With r²SCAN+rVV10, we obtain for NiB36N36 [No. 12] a formation energy of -1.35 eV/atom.

Calculations on NiGa16Sn7O40 [No. 25] with PBEsol yield a formation energy of -1.73 eV/atom.

Calculations on LiAgHgSnS4 [No. 82] with r2SCAN yield a formation energy of -0.59 eV/atom.

With r²SCAN+rVV10, we obtain for Sr2MgCdSb2Te [No. 160] a formation energy of -1.15 eV/atom.

Calculations on Nb4AlC2 [No. 63] with r2SCAN yield a formation energy of -0.55 eV/atom.

Calculations on Sr15Sn(CN2)16 [R3m] with B3LYP yield a formation energy of -0.87 eV/atom.

With r2SCAN, we obtain for RbHf6N7 [R3m] a formation energy of -1.74 eV/atom.

With vdW-DF-cx, we obtain for Sr2NdN2Cl [No. 164] a formation energy of -1.57 eV/atom.

Calculations on Ca15Al4Sb6Te12 [No. 12] with r²SCAN+rVV10 yield a formation energy of -1.45 eV/atom.

Calculations on MgSb2O6 [No. 150] with r²SCAN+rVV10 yield a formation energy of -2.00 eV/atom. As measured, MgSb2O6 (P42/mnm) has a formation enthalpy of -1733 kJ/mol, or -1.996 eV per atom (at 298 K, from the Gibbs energy and entropy).

With r2SCAN, we obtain for Y2Hf2Mo7O28 [C2/c] a formation energy of -2.63 eV/atom.

With r2SCAN, we obtain for PaV2Si2C [No. 139] a formation energy of -0.20 eV/atom.